Calculated properties

[r²SCAN] TiTaAl2 [Cmmm]: density of states within about 0.4 eV of the Fermi energy = 0.558 states/eV per atom
[PBE0] In2GaAlSb4 [Pmm2]: calculated VBM–CBM gap = 1.53 eV
[PBEsol] HfSiC₂ [R3m, no. 160], neutral C-on-Si antisite defect (C_Si), 28-atom cell: mean outward relaxation of the nearest neighbours around the defect = -0.265 angstrom, displacement d_max of the most displaced host atom = 0.277 angstrom
[PBEsol] InGaNAs [P3m1], O substituting for N, under +2.4% of biaxial strain in the (0001) plane (on the ordered crystal's own axes), 1 in 9: density of states within about 0.4 eV of the Fermi energy = 0.319 states/eV per atom
[r2SCAN+D3(BJ)] AlCl₃ [C2/m, no. 12]: calculated Eg (direct) = 5.923 eV
[PBEsol] ZrTiSiGe(010) surface [P2₁/m, no. 11], 5.6 Å film: workfunction = 3.90 eV
[PBE] Co [Fm3̄m, no. 225]: density of states within about 0.2 eV of the Fermi energy = 1.125 states/eV per atom, mean carrier speed at the Fermi energy = 3.816 10⁵ m/s, spin polarization near EF = -73.45 %, largest local spin magnetic moment μ_spin = 1.677 Bohr magnetons [experiment: Co (cubic close-packed (fcc), nanocrystalline, Fm-3m): ordered moment 1.8 μB (film, 21.6 nm, for Co, 300 K, SQUID magnetometry)]
[PBEsol] Ca2NBr [R-3m], (11-20) surface, 5.5 Å film: CBM depth below vacuum = 2.32 eV
[PBE] Y₂Re₂AlSb(010) surface [Amm2, no. 38], 6.3 Å film (remark: doubtful: it includes the strain energy of another functional's geometry): specific surface energy = 1.73 J m-2
[HSE06@PBE] SnSSe, two-dimensional crystal: calculated largest energy gap near the Fermi level = 1.510 eV, calculated energy separation between the highest filled and lowest empty states = 1.510 eV
[PBE+D3(BJ)] hcp Zn [P63/mmc], (0001) surface, 12.3 Å film: density of states within about 0.2 eV of the Fermi energy = 0.162 states/eV per atom
[PBE+D3(BJ)] InGa₂Se₂S [Cm, no. 8], two-dimensional crystal, 2 layers: calculated VBM–CBM gap = 1.43 eV
[r²SCAN] beta-ZrNCl, two-dimensional crystal, 1 layer: ionization energy = 6.94 eV
[rVV10] ZrTiN₂I₂ [Pmm2, no. 25], Se substituting for I (Se_I) (3-fold site), 1 in 8: calculated largest energy gap near the Fermi level = 0.457 eV, calculated energy separation between the highest filled and lowest empty states = 0.000 eV
[PBEsol] Co₃Sn₂S₂ [R3̄m, no. 166], Br substituting for S (Br_S), 1 in 8: total spin moment ms of the cell = 5 Bohr magnetons, largest local spin magnetic moment μ_spin = 0.558 Bohr magnetons
[PBEsol] CaMgTi₄O₈ [Amm2, no. 38]: density of states within about 0.4 eV of the Fermi energy = 0.427 states/eV per atom, largest local spin magnetic moment μ_spin = 0.000 Bohr magnetons